Calculations on Ba1 N2 Ta1 (space group P21/m, monoclinic) with r²SCAN+rVV10 yield a V/N of 16.6 Å^3/atom.

With r²SCAN+rVV10, we obtain for Na2SrTeI2 (space group Ibam) a V/N of 34.6 Å^3/atom.

Calculations on magnesium zirconium trioxide (MgZrO3) (space group R3c, rhombohedral) with HSE06 yield a V/N of 11.4 Å^3/atom.

Calculations on Ag2CdGeO4 (space group I-42m) with r²SCAN yield a V/N of 15.0 Å^3/atom.

With r²SCAN, we obtain for LiSr4Pt6AlF36 (space group P1) a V/N of 14.8 Å^3/atom.

Calculations on monoclinic MnSb2S4 (space group C2/m) with r²SCAN+rVV10 yield a V/N of 23.5 Å^3/atom. As measured, MnSb2S4 (Pnma) has a volume of 22.45 Å³/atom (diffraction).

With r²SCAN, we obtain for Gd2 H1 N1 (space group R-3m, rhombohedral) a V/N of 15.5 Å^3/atom.

Calculations on molybdenum sulfoselenide (MoSeS) (space group Pnnm, orthorhombic) with r²SCAN yield a V/N of 20.4 Å^3/atom.

Calculations on La2 O6 W1 (space group P212121, orthorhombic) with r²SCAN yield a V/N of 15.4 Å^3/atom. As measured, La2 O6 W1 (Pmn21) has a volume of 15.04 Å³/atom (298 K, diffraction).

Calculations on In1 Mg2 N4 P1 (space group I-42m, tetragonal) with r²SCAN+rVV10 yield a V/N of 11.8 Å^3/atom.

With r²SCAN, we obtain for Pt1 Sr1 Zn1 (space group Pnma, orthorhombic) a V/N of 21.8 Å^3/atom.

Calculations on La4Os12Ir3As49 (space group R-3) with r²SCAN yield a V/N of 18.7 Å^3/atom.

With r²SCAN, we obtain for Al4 Co1 Cu1 Na2 Si2 (space group I4/mmm, tetragonal) a V/N of 16.8 Å^3/atom.

Calculations on H3 K1 O4 Ti1 (space group R-3c, rhombohedral) with HSE06 yield a V/N of 13.7 Å^3/atom.

With r²SCAN, we obtain for Cs1 Hf3 N4 (space group R-3m, rhombohedral) a V/N of 14.3 Å^3/atom.

With HSE06, we obtain for Cs2 Li4 S1 Se2 (space group I4/mmm, tetragonal) a V/N of 24.6 Å^3/atom.

With HSE06, we obtain for LiCuGa2O4 (space group P21) a V/N of 11.4 Å^3/atom.

Calculations on Ba7NiNb16O48 (space group P1) with r²SCANh yield a V/N of 13.8 Å^3/atom.

With r²SCAN, we obtain for CeHfO4 (space group C2/c) a V/N of 12.8 Å^3/atom.

With r²SCAN, we obtain for Li4 Mg9 O16 Ta2 (space group R-3m, rhombohedral) a V/N of 9.8 Å^3/atom.

With GGA-PBEsol, we obtain for Ba3 Ga3 O14 Si2 V1 (space group P321, trigonal) a V/N of 13.7 Å^3/atom.

With r²SCAN, we obtain for Os3 Th4 (space group I-43d, cubic) a V/N of 24.7 Å^3/atom.

Calculations on Ga2 Mg1 Ni2 (space group P-3m1, trigonal) with HSE06 yield a V/N of 14.4 Å^3/atom.

With r²SCAN+rVV10, we obtain for TaNi5PoSe (space group Cmcm) a V/N of 16.1 Å^3/atom.